Calculated properties

DFT-PBEsol predicts that Ru2CuAl3 (space group Cmmm) has a bulk modulus K of 188 GPa.

DFT-HSE06 gives Ca<sub>3</sub>SeC<sub>3</sub> (space group Cmmm) (+1% uniaxial strain along [010]) a largest Se–ligand distance in the first coordination shell of 2.997 Å and an avg. transverse strain ε<sub>T</sub> of -0.121 %.

DFT-HSE06 gives the magnesium chromium oxide MgCrO<sub>4</sub> (space group Cmcm) a computed E<sub>gap</sub> of 3.6 eV.

DFT-PBEsol predicts that Mg6TeS5 (space group Pm) has a static k value of 7.

HISS gives the tantalum nickel silicide TaNiSi (space group F-43m) (-2% biaxial strain in the (001) plane) (remark: without LO-TO splitting) a highest optical phonon frequency at Γ of 346 cm⁻¹.

DFT-r2SCAN gives the tungsten iron cobalt silicide WFeCoSi (space group F-43m) (remark: without LO-TO splitting) a highest optical phonon frequency at Γ of 300 cm⁻¹.

DFT-r2SCAN predicts that the lanthanum yttrium iron silicide La<sub>2</sub>YFe<sub>3</sub>Si<sub>6</sub> (space group C2/m) (+3.38% shear strain between [100] and [010]) has a minimum optical phonon frequency ω<sub>min</sub> at the Γ point (imaginary modes negative) of 103.0 cm⁻¹.

PBEsol+D3(BJ) predicts that SnZn<sub>2</sub>SiP<sub>4</sub> (space group I-4) has a ΔH<sub>f</sub> of -0.2 eV per atom.

DFT-r2SCAN gives Cr2Ni5Pt (space group I4/mmm) (remark: doubtful) a net spin moment of 0.5 μB/atom.

v2-sregTM predicts that Pb<sub>4</sub>SiGe<sub>3</sub> (space group R3m) has an average DOS within approximately ±0.2 eV of the Fermi level of 0.382 states/eV per atom.

DFT-PBEsol gives intermetallic SrMg<sub>3</sub>La<sub>2</sub> (space group P4/mmm) (remark: without LO-TO splitting) a highest optical phonon frequency at Γ of 203 cm⁻¹.

GW (G₀W₀@r2SCAN) predicts that zinc-blende BeSe has a computed E<sub>gap</sub> of 3.9 eV. In experiments on it, the band gap is 4.2 eV.

MACE-MPA-0 (machine-learned potential) predicts that monoclinic Cu<sub>2</sub>SiS<sub>3</sub> (space group Cc) (+5.4% shear strain between [010] and [100]) (remark: without LO-TO splitting) has a highest optical phonon frequency at Γ of 518 cm⁻¹.

DFT-PBEsol predicts that high-temperature Ru<sub>2</sub>Ge<sub>3</sub> (+1.5% biaxial strain in the (001) plane) has a cell volume per atom of 15 Å³/atom. As measured, unstrained Ru2Ge3 (P-4c2) has a volume of 14.76 Å³/atom (diffraction).

DFT-PBEsol gives the cobalt zinc silicide Co<sub>2</sub>Zn<sub>2</sub>Si (space group P-3m1) (on the lattice of Co2Al2Si) a ρ<sub>ph</sub>(300 K) in the ab plane of 11.42 uOhm cm, a phonon-induced electrical resistivity in the c direction at room temperature of 26.41 uOhm cm, an electron-phonon coupling parameter of 0.209 and a conduction-electron mean free path at room temperature of 9.279 nm.

DFT-r2SCAN predicts that intermetallic W<sub>5</sub>Ti<sub>3</sub> (space group P-4m2) has a ρ<sub>ph</sub>(300 K) in the ab plane of 89.30 uOhm cm, a phonon-induced electrical resistivity in the c direction at room temperature of 143.2 uOhm cm, an electron-phonon coupling parameter of 1.041 and a conduction-electron mean free path at room temperature of 1.605 nm.